27R-SiC in R3m (+1.6% biaxial strain in the (0001) plane) was studied in MACE-MPA-0+D3(BJ) (machine-learned potential), where its average volume per atom equals 10.7 Å^3/atom. Experimentally, unstrained SiC (27-layer polytype, R3m) has a volume of 10.34 Å³/atom (diffraction). Within DFT (PBEsol), monoclinic YCuSnSe₂S in Cc (remark: doubtful) is found to have an ε_s of 40.5. Within r²SCAN+SOC, monoclinic InGa₃N₃As in Cm is found to have an average volume per atom of 15.0 Å^3/atom. Within WC, cubic Ba₄Pt in Pm-3m is found to have an average DOS within approximately ±0.2 eV of the Fermi level of 0.765 states/eV per atom. cubic SrAl in Pm-3m was studied in DFT-LDA (remark: doubtful), where its average DOS within approximately ±0.2 eV of the Fermi level equals 0.630 states/eV per atom and its avg. Fermi velocity v_F equals 6.166 10⁵ m/s. Within TM, orthorhombic ordered Ga₀.₆₂₅Al₀.₃₇₅Sb₀.₅As₀.₅ in Amm2 (remark: doubtful: it includes the strain energy of another functional's geometry) is found to have a ΔH_f of -0.17 eV atom⁻¹. orthorhombic Fr₂CuAgTiTe₄ in C222 was studied in hybrid DFT (HSE06), where its ΔH_f equals -0.85 eV atom⁻¹. MgZnHfTiN4 in P2/m (+1.2% biaxial strain in the (001) plane) was studied in B1WC, where its calculated smallest valence-to-conduction band gap at the same k-point equals 1.890 eV.